{"compound": "MoSTe", "system": "2D form, biaxial strain ε∥ = +3%", "method": "SCAN", "remark": "doubtful", "IP [eV]": 4.45}
{"compound": "monoclinic Cd4Hg2SeSTe4", "space_group": "C2, No. 5", "method": "r²SCAN", "volume [Å^3/atom]": 32.6}
{"compound": "orthorhombic ordered NaTa0.5Nb0.5O3", "space_group": "Pmm2, No. 25", "system": "P = 12 GPa", "method": "r²SCAN", "volume [Å^3/atom]": 11.7}
{"compound": "breithauptite (NiSb)", "method": "GGA-PBE", "average DOS within approximately ±0.2 eV of the Fermi level [states/eV per atom]": 0.512, "mean Fermi velocity ⟨vF⟩ [10⁵ m/s]": 6.649}
{"compound": "LiBSe2", "space_group": "P3m1", "system": "+3% biaxial strain in the (0001) plane, other dimensions held", "method": "revPBE+D3(BJ)", "remark": "without LO-TO splitting", "highest phonon wavenumber at q = 0 (without LO–TO splitting) [1/cm]": 761}
{"compound": "rhombohedral CeC3O6H3", "space_group": "R3m, No. 160", "system": "biaxial ε∥ = +1%, (0001) plane", "experiment": "unstrained CeC3O6H3 (R3m): volume 10.49 Å³/atom (296 K, diffraction)", "method": "GGA-PBEsol", "volume [Å^3/atom]": 10.3}
{"compound": "orthorhombic InAlO3", "space_group": "Imma, No. 74", "method": "vdW-DF", "CBM effective mass [m_e]": 0.26}
{"compound": "ScInAl2N4", "space_group": "I-4", "system": "+2% biaxial strain in the (001) plane", "method": "LDA", "volume [Å^3/atom]": 12.3}